With PBE+D3(BJ), we obtain for ordered InSe0.5S0.5 (#187) a volume of 27.7 Å³/atom.
With HSE06@PBE, we obtain for I2O5 (#14) (+3% biaxial strain in the (010) plane, other dimensions held) a computed minimum direct band gap of 4.109 eV.
Calculations on GaInS3 (#161) (+1.5% shear strain between [11-20] and [1-100]) with PBE yield a computed band-gap energy of 0.15 eV. Measurements on unstrained GaInS3 (P61) find a band gap of 2.73 eV (imaging spectroscopic ellipsometry).
With LDA (VWN), we obtain for ordered Ta0.25Nb0.75P (#65) a density of states within about 0.2 eV of the Fermi energy of 0.737 states/eV per atom.
With PBE0@PBE, we obtain for α-BeCl2 (#72) a computed band-gap energy of 8.61 eV.
Calculations on fcc Ru with LAK yield a volume of 14.1 Å³/atom. Experiment gives Ru (P63/mmc) a volume of 13.57 Å³/atom (diffraction).
Calculations on CuIr (#187) with PBE yield a stiffness matrix element C13 of 135.2 GPa, a stiffness matrix element C33 of 348.9 GPa, a stiffness matrix element C44 of 54.53 GPa, a Poisson's ratio (Voigt–Reuss–Hill average) of 0.333, a polycrystalline longitudinal elastic wave velocity v_l of 4.731 km/s and a transverse sound velocity v_t of the polycrystalline aggregate of 2.366 km/s.
With PBEsol, we obtain for InS6Sr2V (#25) (at 8 GPa) a longest V bond length in the first coordination shell of 2.322 angstrom and a volume strain ε_V of -12.52 %.
With SCAN, we obtain for AlBGa2N4 (#6) (on the lattice of In2AlBN4) a computed band-gap energy of 1.88 eV.
With LDA, we obtain for zinc-blende Si0.5Ge0.5 (+2.4% biaxial strain in the (110) plane, other dimensions held) (remark: without LO-TO splitting) a highest-frequency Γ mode without LO–TO splitting of 402 cm^-1. Measurements on Si0.5Ge0.5 (diamond-type random alloy, Fd-3m) find a highest zone-centre phonon of 490 cm⁻¹ (film, 300 K, Raman scattering).
Calculations on AlGaInP3 (#156) (-2.25% uniaxial strain along [1-100]) with HSE06@PBE yield a computed band-gap energy of 1.70 eV.
With GFN1-xTB (tight binding), we obtain for ordered Zr0.25Ti0.75O2 (#21) (+1% uniaxial strain along [001]) (remark: doubtful) a CBM effective mass of 1.27 m_e.
Calculations on ordered W0.75Mo0.25SeTe (#6) with rVV10 yield a formation enthalpy of -0.22 eV per atom.
Calculations on a nanosheet of ordered GaSe0.5S0.5 (+0.5% biaxial strain in its plane) with PBE yield an energy difference ΔE with respect to the unstrained lattice of 0.367 meV atom⁻¹ and an avg. in-plane σ_2D (tension > 0) of 0.451 N/m.
Calculations on GeO6Si2 (#21) (-2% biaxial strain in the (010) plane) with mBJ yield a CBM effective mass of 0.64 m_e.
Calculations on ordered Ta0.25Nb0.75 (#225) (-2% biaxial strain in the (001) plane) with LDA yield a computed band-gap energy of 0.00 eV.
Calculations on L12 Au3Ni (Pm-3m) with PBEsol yield a Poisson's ratio (Voigt–Reuss–Hill average) of 0.424, a polycrystalline longitudinal elastic wave velocity v_l of 3.567 km/s, a transverse sound velocity v_t of the polycrystalline aggregate of 1.298 km/s and a θ_D from elastic constants of 176.4 K.
With rSCAN, we obtain for Co3Ge2PtSi2 (#6) (at 12 GPa) (remark: doubtful: the average over energy may be far from the value at the Fermi level itself, and can even change the other way) a density of states within about 0.2 eV of the Fermi energy of 0.308 states/eV per atom.
With PBEsol, we obtain for MoN2Ti (#166) (remark: doubtful: it includes the strain energy of another functional's geometry) a formation enthalpy of -1.19 eV per atom.
Calculations on rhombohedral Bi2Se3 (R-3m) with r2SCAN+D4 yield a volume of 29.3 Å³/atom. Experiment gives it a volume of 28.38 Å³/atom (diffraction).
With HSE06@PBE, we obtain for rutile HfO2 (P42/mnm) a computed band-gap energy of 5.84 eV. Experiment gives HfO2 (phase not stated) a band gap of 5.8 eV.
Calculations on SrCaZrTiO6 (P-42c) (-1% uniaxial strain along [001]) with HSE06 yield a computed minimum direct band gap of 4.461 eV.
With WC, we obtain for HfNbO8Ti2 (#65) (remark: doubtful) a density of states within about 0.4 eV of the Fermi energy of 0.347 states/eV per atom and a spin polarization ratio near the Fermi energy of 37.10 %.
With r2SCAN, we obtain for BiCo2CuO4 (#12) a formation enthalpy of -1.00 eV per atom.
Calculations on CdGeIn (#216) with PBE yield a density of states within about 0.2 eV of the Fermi energy of 0.602 states/eV per atom and a mean Fermi speed of 8.170 10⁵ m/s.
Calculations on TiW7 (#10) with r2SCAN yield a ρ_calc of 17.40 g/cm3, a mean NN distance of 2.730 angstrom, a lattice constant a of 2.766 angstrom, a b of 8.933 angstrom, a unit cell dimension c of 5.238 angstrom and a cell angle beta (conventional cell) of 100.1 °.
With LDA, we obtain for ordered Sc0.5In0.5N (#166) (remark: without LO-TO splitting) a highest-frequency Γ mode without LO–TO splitting of 596 cm^-1.
With PBE, we obtain for a nanosheet of ordered Hf0.5Zr0.5SeTe a formation enthalpy of -1.09 eV per atom.
With PBEsol, we obtain for a nanosheet of NbSe2 a mean NN distance of 2.586 angstrom, an out-of-plane distance between the outermost atoms of 3.342 angstrom, a lattice constant a of 3.418 angstrom and a mean distance d_avg of the 6 nearest atoms from the Nb site of 2.586 angstrom.
With GW (G₀W₀@PBE), we obtain for N2OZr2 (#11) (+3% biaxial strain in the (001) plane) a computed minimum direct band gap of 2.243 eV.
Calculations on ordered Mg0.5Hg0.5S (#115) (on the lattice of CdHgS2) with HSE06 yield a computed minimum direct band gap of 1.846 eV.
With SCAN, we obtain for MoPt2Se8Ta (#187) a computed band-gap energy of 0.00 eV.